Crystal  Symmetry  measured  Theory  Remark  Result
alpha-silicon nitride  -  optical gap = 5.6 eV (powder, diffuse reflectance edge)  r2SCAN0  -  computed smallest direct gap 7.325 eV
SnGeO₄  R3̄m  -  SCAN  doubtful: it includes the strain energy of another functional's geometry  formation energy -1.47 eV per atom